Within r2SCAN, YCu3Al2 in Cmmm is found to have an atomic volume of 15.7 Å3/atom.

LaO2 in C2/m was studied in LDA, where its atomic volume equals 14.9 Å3/atom.

Within r2SCAN, TiGaSi in Cmcm, No. 63 (ε_biax = +1.2% in the (001) plane) is found to have an atomic volume of 15.2 Å3/atom.

Within MACE-MPA-0+D3(BJ) (machine-learned potential), PtN2O2 in R-3m, No. 166 is found to have an atomic volume of 14.7 Å3/atom.

BaPt3 in R-3m was studied in r2SCAN, where its atomic volume equals 24.6 Å3/atom.

Sc2SiO5 in Cmc21, No. 36 was studied in rigid-ion Morse (force field), where its atomic volume equals 11.5 Å3/atom.

Within HSE06, VHg2 in I4/mmm, No. 139 (remark: doubtful: the cell isn't fully relaxed) is found to have an atomic volume of 20.1 Å3/atom.

TaNb2CN2 in Amm2, No. 38 was studied in r2SCAN, where its atomic volume equals 11.0 Å3/atom.

Ca3Zn3BiP2H3 in R3, No. 146 was studied in r2SCAN, where its atomic volume equals 17.5 Å3/atom.

Within optB86b-vdW, SnMoS2Se2 in P-6m2, No. 187 is found to have an atomic volume of 21.3 Å3/atom.

Co3Ag2Sn in C2/m, No. 12 was studied in BEEF-vdW, where its atomic volume equals 15.6 Å3/atom.

SrCaSe4 in P2/c, No. 13 was studied in HSEsol, where its atomic volume equals 27.7 Å3/atom.

GaAl2PAs2 in P3m1 (+2.4% biaxial strain in the (0001) plane) was studied in PET-OMat-S (machine-learned potential), where its atomic volume equals 23.5 Å3/atom.

Within r2SCAN, MoVC in P21/m, No. 11 is found to have an atomic volume of 11.7 Å3/atom.

rocksalt SrSe in Fm-3m, No. 225 was studied in LDA, where its atomic volume equals 28.9 Å3/atom. As measured, it has a volume of 30.23 Å³/atom (diffraction).

Within PET-MAD-S 1.6 (machine-learned potential), SeO3 in R-3c is found to have an atomic volume of 9.4 Å3/atom. As measured, SeO3 (P-421c) has a volume of 15.32 Å³/atom (diffraction).

stannite Ag2ZnSnTe4 was studied in r2SCAN+D3(BJ)-ATM, where its atomic volume equals 31.7 Å3/atom.

Within mBEEF, SrPb3S4 in R-3m, No. 166 (-0.5% [1-100] uniaxial strain) is found to have an atomic volume of 27.2 Å3/atom.

Within HISS, Ba3SrSi2S8 in C2 is found to have an atomic volume of 27.5 Å3/atom.

PbCl4 in C2/c, No. 15 was studied in HSE06+D3(BJ), where its atomic volume equals 30.2 Å3/atom. Experimentally, it has a volume of 30.40 Å³/atom (150 K, diffraction).

CsRb3AuBr3 in Amm2, No. 38 was studied in PBEsol, where its atomic volume equals 41.7 Å3/atom.

Within MS-B86bl, TaMoIr2 in I-4m2, No. 119 is found to have an atomic volume of 15.2 Å3/atom.

Within PET-OMAD-S+D3(BJ) (machine-learned potential), WSTe in Pm, No. 6 is found to have an atomic volume of 20.2 Å3/atom.

Within PBEsol, Al4P3Sb in Pmm2, No. 25 is found to have an atomic volume of 22.4 Å3/atom.